Computed values

orthorhombic Cr<sub>2</sub>HfN (Amm2); DFT (PBEsol); density of states N(E) averaged over approximately E<sub>F</sub> ± 0.4 eV: 1.003 states/eV per atom; spin polarization near E<sub>F</sub>: -2.14 %; largest on-site spin moment: 0.397 μB; energy difference ΔE with respect to the Cmmm ordered configuration: 199.5 meV/atom
monoclinic HfSSe (C2/m); HSE06+D3(BJ); calculated direct gap E<sub>g</sub>,dir: 1.500 eV
rhombohedral Sb<sub>3</sub>S<sub>4</sub> (R-3m); optB88-vdW; E<sub>form</sub>: -0.29 eV/atom
NpCo2Si2 (I4/mmm); DFT-LDA (remark: not the ground state); magnetic moment per atom: 0.72 μB/atom
Ca2FeBiO6 (C2/m); DFT (PBEsol) (remark: not the ground state); calculated energy gap: 0.00 eV
tetragonal CuZrSiP (P4/nmm); GAM; density of states N(E) averaged over approximately E<sub>F</sub> ± 0.2 eV: 0.167 states/eV per atom
rhombohedral Al<sub>3</sub>In<sub>4</sub>PAs<sub>6</sub> (R3m); DFT (PBEsol); electron effective mass m*: 0.04 mₑ
hexagonal Sr<sub>3</sub>Sb<sub>2</sub>P (P-62m); GAM (remark: doubtful: the gap is so narrow that the bands may be crossed or inverted); calculated energy gap: 0.04 eV
tetragonal TiKRbCl<sub>6</sub> (I-4); r2SCAN meta-GGA; calculated energy gap: 2.42 eV
orthorhombic GaAl<sub>4</sub>NP<sub>4</sub> (Imm2), -2% axial strain in the [001] direction; r2SCAN meta-GGA; electron effective mass m*: 0.25 mₑ
tetragonal NbHf<sub>2</sub>AlO<sub>8</sub> (I-4m2); SevenNet-l3i5 (machine-learned potential); lowest Γ-point phonon frequency excluding acoustic modes (imaginary reported as negative): 23.37 cm⁻¹
orthorhombic CS<sub>2</sub> (Pnma); DFT-LDA; harmonic mean of the directional hole effective masses: 2.238 mₑ
Ca2MgNi4Al3 (P-4m2); vdW-DF2; density of states N(E) averaged over approximately E<sub>F</sub> ± 0.2 eV: 0.575 states/eV per atom
monoclinic In<sub>3</sub>Pt<sub>7</sub> (C2/m), +0.8% axial strain in the [010] direction; DFT (PBEsol); cell volume per atom: 16.3 Å3/atom
orthorhombic Na<sub>2</sub>SiSe<sub>3</sub> (Cmc2<sub>1</sub>), ε<sub>biax</sub> = -0.5% in the (001) plane; r2SCAN meta-GGA; cell volume per atom: 27.4 Å3/atom
orthorhombic C<sub>2</sub>N<sub>2</sub>S<sub>2</sub>Se (Pnma), at p = 0.5 GPa; HSE06+D3(BJ); cell volume per atom: 18.4 Å3/atom; vs expt.: C2N2S2Se (Pnma) at ambient pressure: volume 20.37 Å³/atom (diffraction)